r2SCAN+U run on CaFe₆O₁₀ [P1̄] finished: modulus of elasticity in shear = 54 GPa, E-modulus = 144 GPa
r2SCAN+U run on V₃O₄F₂ [Pmn2₁] finished: modulus of elasticity in shear = 88 GPa, E-modulus = 229 GPa
r2SCAN run on Co₂TaO₆ [P3̄1m] finished: modulus of elasticity in shear = 141 GPa, E-modulus = 363 GPa
r2SCAN run on divanadium carbide [P3̄m1] finished: modulus of elasticity in shear = 102 GPa, E-modulus = 267 GPa
PBEsol run on YTiGe [Pnma] finished: modulus of elasticity in shear = 53 GPa, E-modulus = 135 GPa
r2SCAN+U run on Fe₃In₂O₆ [P1̄] finished: modulus of elasticity in shear = 53 GPa, E-modulus = 137 GPa
r2SCAN run on Ba₂Sr₃(BO₃)₃Cl [C222₁] finished: modulus of elasticity in shear = 25 GPa, E-modulus = 67 GPa
r2SCAN run on CoBe₂Si [I4̄m2] finished: modulus of elasticity in shear = 128 GPa, E-modulus = 313 GPa
r2SCAN+rVV10 run on Cs₈MoAs₁₄O₄ [C2] finished: modulus of elasticity in shear = 4 GPa, E-modulus = 10 GPa
r2SCAN run on CrPd₅Ag₄ [R3̄m] finished: modulus of elasticity in shear = 48 GPa, E-modulus = 130 GPa
r2SCAN run on boron suboxide [Cmcm] finished: modulus of elasticity in shear = 222 GPa, E-modulus = 506 GPa [experimental value: B6O (R-3m): shear modulus = 204 GPa (isotropic average), Young's modulus = 484 GPa (polycrystal, 99% dense, pulse-echo ultrasound)]
r2SCAN+U run on CuMn3CrO8 [R3m] finished: modulus of elasticity in shear = 70 GPa, E-modulus = 181 GPa
r2SCAN run on Sc₄FeSi [I422] finished: modulus of elasticity in shear = 39 GPa, E-modulus = 100 GPa
r2SCAN run on MgNb₂N₄ [Fd3̄m] finished: modulus of elasticity in shear = 110 GPa, E-modulus = 280 GPa
PBEsol run on Sc₄Ni₂C [Fd3̄m] finished: modulus of elasticity in shear = 23 GPa, E-modulus = 65 GPa
r2SCAN run on LiFe₂Pd₃Al₆ [P4mm] finished: modulus of elasticity in shear = 82 GPa, E-modulus = 205 GPa
r2SCAN run on A15 Nb3Si [Pm-3n] finished: modulus of elasticity in shear = 79 GPa, E-modulus = 208 GPa
r2SCAN run on CoNiCu₃ [R3̄m] finished: modulus of elasticity in shear = 72 GPa, E-modulus = 191 GPa
r2SCAN run on Sc₁₆RuGa₆Al₉ [I4/mmm] finished: modulus of elasticity in shear = 43 GPa, E-modulus = 111 GPa
r2SCAN run on AcNiO₂ [P4/mmm] finished: modulus of elasticity in shear = 71 GPa, E-modulus = 183 GPa
r2SCAN run on VWB [Pnma] finished: modulus of elasticity in shear = 202 GPa, E-modulus = 497 GPa
r2SCAN+U run on calcium chromite [Pmma] finished: modulus of elasticity in shear = 67 GPa, E-modulus = 172 GPa
PBEsol run on Mn₂Be [I4/mcm] finished: modulus of elasticity in shear = 152 GPa, E-modulus = 381 GPa
r2SCAN run on La₄Co₂Sn₅ [C2/m] finished: modulus of elasticity in shear = 36 GPa, E-modulus = 91 GPa
r2SCAN+rVV10 run on SrCaAu₂As₂ [Pmma] finished: modulus of elasticity in shear = 35 GPa, E-modulus = 90 GPa
r2SCAN run on CsAgI₂ [I4/mcm] finished: modulus of elasticity in shear = 7 GPa, E-modulus = 19 GPa
r2SCAN+rVV10 run on InGeTe [R3̄m] finished: modulus of elasticity in shear = 17 GPa, E-modulus = 43 GPa
PBEsol run on Sc₂VN₃ [Immm] finished: modulus of elasticity in shear = 174 GPa, E-modulus = 417 GPa
r2SCAN run on NbPt₃ [Pm3̄m] finished: modulus of elasticity in shear = 89 GPa, E-modulus = 241 GPa
r2SCAN+rVV10 run on Mn₅TeCl₉ [P3̄m1] finished: modulus of elasticity in shear = 12 GPa, E-modulus = 32 GPa
r2SCAN run on 3C-aluminum nitride finished: modulus of elasticity in shear = 132 GPa, E-modulus = 328 GPa [experimental value: AlN (P63mc): shear modulus = 131 GPa (ceramic, average over several tests, plate impact tests); AlN (wurtzite, P63mc): Young's modulus = 300 GPa (ceramic)]
r2SCAN run on CoNi₆Ga [P4/mmm] finished: modulus of elasticity in shear = 98 GPa, E-modulus = 254 GPa